Computed values

At the HSE06+D3 level, 4H-stannic sulfide in P6_3mc shows a unit-cell edge length a of 3.648 Å, a c-axis length of 12.22 Å, a mass per unit volume of 4.310 g/cm3, an average nearest-neighbor distance of 2.557 Å and a mean interatomic distance between sulfur and its 3 nearest neighbouring atoms of 2.557 Å. As measured, it has a = 3.65, c = 11.8 Å (berndtite-4H). As measured, SnS2 (α) has a density of 4.5 g/cm³.
According to r²SCAN, B19 WIr has a unit-cell edge length a of 4.462 Å, a cell length b of 2.772 Å, a c-axis length of 4.835 Å, a mass per unit volume of 20.88 g/cm3, an average nearest-neighbor distance of 2.726 Å and a mean interatomic distance between iridium and its 12 nearest neighbouring atoms of 2.768 Å. As measured, it has a = 4.452, b = 2.76, c = 4.811 Å (on the paper's own axes).
At the PBEsol level, Eu2Ir3Pt in R-3m shows a unit-cell edge length a of 5.343 Å, a c-axis length of 13.18 Å, a mass per unit volume of 16.45 g/cm3, an average nearest-neighbor distance of 2.827 Å and a mean interatomic distance between europium and its 16 nearest neighbouring atoms of 3.175 Å.
According to r²SCAN, CaYSe2 in P4/mmm has a unit-cell edge length a of 4.117 Å, a c-axis length of 5.817 Å, a mass per unit volume of 4.832 g/cm3, an average nearest-neighbor distance of 2.908 Å and a mean interatomic distance between selenium and its 6 nearest neighbouring atoms of 2.910 Å.
According to r²SCAN, InGa3P2As2 in P-4m2 has a unit-cell edge length a of 3.996 Å, a c-axis length of 11.40 Å, a mass per unit volume of 4.886 g/cm3, an average nearest-neighbor distance of 2.432 Å and a mean interatomic distance between phosphorus and its 4 nearest neighbouring atoms of 2.395 Å.
According to r²SCAN, LuScMn2Ru2Si4 in C222 has a unit-cell edge length a of 5.525 Å, a cell length b of 10.19 Å, a c-axis length of 5.525 Å, a mass per unit volume of 6.878 g/cm3, an average nearest-neighbor distance of 2.500 Å and a mean interatomic distance between silicon and its 5 nearest neighbouring atoms of 2.380 Å.
According to r²SCAN, Au (gold) in Im-3m has a unit-cell edge length a of 3.277 Å, a mass per unit volume of 18.59 g/cm3, an average nearest-neighbor distance of 2.838 Å and a mean interatomic distance between gold and its 8 nearest neighbouring atoms of 2.838 Å. Measurements on Au (Fm-3m) find a density of 19.3 g/cm³ (pure).
According to HSE06, SrSbO2Cl in P2_1/m has a unit-cell edge length a of 6.929 Å, a cell length b of 4.158 Å, a c-axis length of 7.721 Å, a mass per unit volume of 4.258 g/cm3, an average nearest-neighbor distance of 2.271 Å and an angle β between the conventional lattice vectors a and c of 103.9 degrees.
According to HSE06, ordered Cs0.5Rb1.5PtBi2 in Amm2 has a unit-cell edge length a of 7.013 Å, a cell length b of 7.589 Å, a c-axis length of 14.77 Å, a mass per unit volume of 6.824 g/cm3, an average nearest-neighbor distance of 3.085 Å and a mean interatomic distance between bismuth and its 3 nearest neighbouring atoms of 2.818 Å.